First-principles data

Compound  Symmetry  Case  Functional  Remark  Result  measured
Sn$_2$ZrTiO$_6$  P4/mmm  -  PBE+U  -  orientationally averaged effective hole mass (harmonic average) 0.354 m_e  -
GaAlP$_2$  P$\bar{4}$m2  +2.4% isotropic strain within the (110) plane  DFT-PBEsol  -  lowest q = 0 optical phonon frequency ν$_{opt}$ (minus sign if imaginary) 118.7 cm-1; ε$_∞$ (isotropic average) 9.629  -
bunsenite (nickel monoxide)  -  -2.4% isotropic strain within the (001) plane  MACE-MPA-0 (machine-learned potential)  -  V/N 9.3 A^3/atom  unstrained NiO (Fm-3m): volume = 9.12 Å³/atom (diffraction)
rock-salt TiN  Fm-3m  -  PW91  without LO-TO splitting  maximum zone-center phonon frequency (no LO-TO splitting) 506 cm-1  -
Mn$_6$AuGaC$_2$  P4/mmm  -  DFT (r2SCAN)  -  DOS at the Fermi level 0.432 states/eV per atom; spin polarisation of the electronic states near the Fermi level -22.90 %; highest spin moment of any atom 3.013 μ_B  -
zinc-blende aluminium phosphide  -  +0.75% isotropic strain within the (001) plane  GW (G0W0@PBEsol)  -  theoretical minimum direct band gap 3.847 eV  unstrained AlP (F-43m): smallest direct gap = 3.62 eV
MnFe6Co  P4/mmm  P4/mmm order with 100% unlike pairs  revPBE  -  electronic density of states near the Fermi level (within about 0.4 eV) 0.902 states/eV per atom; spin polarisation of the electronic states near the Fermi level 29.96 %; highest spin moment of any atom 2.411 μ_B  -
ZnCdSn2O6  Cm  -  DFT-PBE  -  d$_{min}$(Cd–first shell) 2.123 angstrom; longest Cd bond length in the first coordination shell 2.328 angstrom  -
RuCo$_2$PdSi$_8$  P4/mmm  under 4 GPa  DFT-PBE  -  electronic density of states near the Fermi level (within about 0.4 eV) 0.320 states/eV per atom  -
face-centered cubic metallic rhodium  -  -  DFT-PBEsol  -  electronic density of states near the Fermi level (within about 0.2 eV) 1.267 states/eV per atom; avg. Fermi velocity v$_F$ 6.208 10⁵ m/s; G$_{VRH}$ 176.1 GPa; aggregate Young's modulus Y (VRH) 441.3 GPa; C44 213.9 GPa; transverse elastic wave velocity in the polycrystal 3.735 km s⁻¹  shear modulus = 147 GPa (fcc), Young's modulus = 380 GPa (fcc, 298 K, annealed), C44 = 184 GPa (fcc, 300 K), transverse speed of sound = 3465 m/s (polycrystal, 293 K)
SnSi4Ge5  Cm  -  PET-OMat-S (machine-learned potential)  -  incompressibility 64 GPa  -
δ-tungsten mononitride  P$\bar{6}$m2  -  DFT (r2SCAN)  doubtful: it includes the strain energy of another functional's geometry  formation enthalpy -0.16 eV atom⁻¹  formation enthalpy = -24.5 kJ/mol, or -0.127 eV/atom (δ, WC-type, 298 K)
Er$_2$CuAl$_3$  R$\bar{3}$m  -1.6% [0001] uniaxial strain  DFT (LDA)  -  V/N 17.8 A^3/atom  -
platinum dialuminide  P4/mmm  -  DFT (LDA)  -  V/N 17.0 A^3/atom  PtAl2 (Fm-3m): volume = 17.20 Å³/atom (diffraction)
LuYAl2O6  R32  -  HSE06@PBE  -  theoretical minimum direct band gap 7.231 eV  -
rammelsbergite (nickel diarsenide)  -  -  DFT-PBE  -  theoretical electronic band gap 0.00 eV  band gap = 0.05 eV (β, rammelsbergite, marcasite type, ceramic, thermal gap, approximate, from data at 400-500 K, resistivity vs temperature)
Mg$_2$CdZn$_3$Se$_6$  P3m1  -1% isotropic strain within the (11$\bar{2}$0) plane  DFT-PBEsol  -  electron effective mass m* 0.12 m_e  -
CdSnO$_2$  P4/nmm  -  DFT (LDA)  -  V/N 15.2 A^3/atom  -
Zr$_5$C$_2$N$_3$  R$\bar{3}$m  -  MS2  -  theoretical electronic band gap 0.00 eV  -
cobalt ditelluride  P6$_3$/mmc  -  LAK  doubtful: it includes the strain energy of another functional's geometry  formation enthalpy 0.18 eV atom⁻¹  CoTe2 (Pnnm): formation enthalpy = -19.5 kcal/mol (measured at 603-723 K, corrected to 298 K with estimated heat capacity change, emf cell)
CaMgB8  Pmn21  -1% biaxial strain in the (001) plane  PET-OMat-S (machine-learned potential)  -  V/N 9.3 A^3/atom  -
Ni$_4$Al$_2$BiSb  Pm  -0.5% [001] uniaxial strain  PET-OMat-S (machine-learned potential)  -  energy relative to the unstrained structure 0.109 meV atom⁻¹; longitudinal stress in uniaxial tension (+) or compression (−) -0.451 GPa  -
NaNbS$_2$  P6$_3$/mmc  -3.6% isotropic strain within the (10$\bar{1}$0) plane  HSE06@PBE  -  theoretical electronic band gap 1.08 eV  -
LuInGaAlO$_6$  Cm  +1.2% [010] uniaxial strain  DFT-PBE  -  longest Lu bond length in the first coordination shell 2.432 angstrom; average transverse strain -0.206 %  -
cubic perovskite barium titanium oxide  -  under 4 GPa  DFT (LDA)  -  theoretical electronic band gap 1.74 eV  BaTiO3 (Pm-3m) at ambient pressure: band gap = 3.41 eV (thermal gap from high-temperature equilibrium conductivity (above 600 C), conductivity minimum vs PO2)
platinum silicide  F$\bar{4}$3m  -  revPBE  doubtful: it includes the strain energy of another functional's geometry  ΔE relative to Pnma 241.8 meV atom⁻¹  -
AgLiNb2O6  R3  -  DFT-PBE  doubtful: it includes the strain energy of another functional's geometry  formation enthalpy -2.17 eV atom⁻¹  -
PbTiO$_2$S  P4mm  -  DFT-PBEsol  -  unit cell dimension a 3.803 angstrom; lattice parameter c 5.670 angstrom; mass per unit volume 6.463 g/cm^3; mean NN distance 2.135 angstrom  -
Al$_3$TaO$_7$  Cmmm  -  DFT-PBE  -  V/N 10.7 A^3/atom  -
2H-aluminum nitride  -  +2% [11$\bar{2}$0] uniaxial strain  DFT-PBE  -  theoretical electronic band gap 3.91 eV  unstrained AlN (adamantine, P63mc): band gap = 6.2 eV (300 K)
HfNb$_2$TiSi$_8$  Amm2  -  DFT-PBEsol  -  mass per unit volume 5.938 g/cm^3; mean NN distance 2.513 angstrom; unit cell dimension a 7.195 angstrom; b lattice parameter 3.569 angstrom; lattice parameter c 13.87 angstrom; mean distance between the niobium site and the 10 closest atoms 2.705 angstrom  -
In$_2$CoNiBi$_2$  R3m  -  DFT (LDA)  -  electronic density of states near the Fermi level (within about 0.2 eV) 0.702 states/eV per atom  -